Calculated properties

Zr8Ir5RhFe2 (Cm) by DFT-r2SCAN → calculated band gap E$_{g}$ 0.0 eV
Al$_{3}$Ni$_{2}$CoRu$_{2}$ (R3m, No. 160), +3% uniaxial strain parallel to [1$\bar{1}$00] by PET-OMat-S (machine-learned potential) → strain energy 5.826 meV atom⁻¹, uniaxial tensile stress (negative in compression) 4.616 GPa
Sn$_{2}$Ge$_{2}$SeTe$_{3}$ (Pm, No. 6), +1.6% uniaxial strain parallel to [010] by DFT-HSE06 → calculated direct gap E$_{g}$,dir 0.833 eV
In$_{6}$AuAg$_{2}$Ni$_{3}$Pd$_{3}$ (R3, No. 146) by TM → D(E) averaged from about 0.4 eV below to about 0.4 eV above E$_{F}$ 0.502 states/eV per atom
PdKCsSi$_{2}$ (P$\bar{6}$m2, No. 187) by HSE12 → calculated direct gap E$_{g}$,dir 1.170 eV
C10H24Cu2N4O8 (P-1), at 2 GPa by rVV10 (remark: not the ground state; doubtful) → V/N 8 Å3/atom [experiment: C10H24Cu2N4O8 (P-1) at ambient pressure: volume = 8.57 Å³/atom (123 K, diffraction)]
Zr$_{3}$TiSSe$_{7}$ (P3m1, No. 156), biaxial ε$_{∥}$ = +1.2%, (0001) plane by HSE06+D3 → V/N 25 Å3/atom
V$_{3}$TaB$_{4}$ (Cm, No. 8), Cm ordering by SevenNet-l3i5 (machine-learned potential) → V/N 10 Å3/atom
TaPt$_{2}$Te$_{6}$ (C2/m, No. 12) by TPSS (remark: doubtful: it includes the strain energy of another functional's geometry) → enthalpy of formation -0.2 eV per atom
HgZn$_{3}$S$_{3}$Se (Amm2, No. 38) by DFT-PBEsol → enthalpy of formation -0.6 eV per atom
orthorhombic SiSe$_{2}$ (Ibam, No. 72), biaxial ε$_{∥}$ = -3%, (001) plane by rev-vdW-DF2 → strain energy 5.692 meV atom⁻¹, average in-plane stress (σ$_{xx}$ + σ$_{yy}$)/2 (tensile > 0) -1.095 GPa
D03 Fe$_{3}$Si, -4.5% uniaxial deformation along [111], cell otherwise fixed by DFT-r2SCAN (remark: doubtful) → strain energy 28.03 meV atom⁻¹, uniaxial tensile stress (negative in compression) -20.54 GPa